First-principles data

## InMn<sub>2</sub>Ti (P4/mmm)
WC results
remark: doubtful
magnetic moment per atom: 0.76 μ_B/atom

## C15 PuNi2 (Fd-3m)
optPBE-vdW results
magnetic moment per atom: 1.71 μ_B/atom

## Ca2MnO4 (I4/mmm)
LDA results
remark: not the ground state
magnetic moment per atom: 0.43 μ_B/atom

## ZnCuP<sub>2</sub>O<sub>7</sub> (C2)
AK13 results
magnetic moment per atom: 0.09 μ_B/atom

## MnNb<sub>2</sub>Se<sub>4</sub> (C2/m), spins ferromagnetic
r2SCAN results
magnetic moment per atom: 0.63 μ_B/atom

## Fe<sub>2</sub>TiB<sub>4</sub> (Immm)
SCAN+rVV10 results
magnetic moment per atom: 0.51 μ_B/atom

## AlFe<sub>4</sub>Hf (F-43m), spins parallel
vdW-DF2 results
magnetic moment per atom: 0.88 μ_B/atom

## PdCoFe<sub>2</sub> (I4/mmm)
PBEsol results
magnetic moment per atom: 1.80 μ_B/atom

## Mo<sub>2</sub>Y<sub>2</sub>O<sub>7</sub> (Fd-3m), -1% biaxial strain in the (001) plane
PBEsol results
magnetic moment per atom: 0.36 μ_B/atom

## Rh<sub>2</sub>NpGe<sub>2</sub> (I4/mmm), +3% uniaxial strain along [001]
r2SCAN results
magnetic moment per atom: 0.88 μ_B/atom

## SnCo<sub>2</sub>Fe (P4/mmm), +0.8% biaxial strain in the (001) plane
optPBE-vdW results
magnetic moment per atom: 1.35 μ_B/atom
lab value: SnCo2Fe (Fm-3m): saturation moment per atom 1.295 μB (film, 5 K, magnetometry)

## ReTiV<sub>2</sub>S<sub>8</sub> (Pmm2), Pmm2 order with 0% unlike pairs
rVV10 results
magnetic moment per atom: 0.15 μ_B/atom